DFT results

According to HSE06@PBE, Na2In2GeS6 (Cc, monoclinic) (uniaxially strained by -1.6% along [001]) has a calculated minimum direct energy gap of 3.315 eV. Measurements on unstrained Na2In2GeS6 (Cc) find a band gap of 3.17 eV (powder, 298 K, UV-vis diffuse reflectance).

At the GGA-PBEsol level, zinc-blende SiC ((001) plane strained biaxially by +1%) shows a calculated minimum direct energy gap of 4.407 eV. In experiments on unstrained SiC (cubic, F-43m), the smallest direct gap is 6.0 eV (300 K).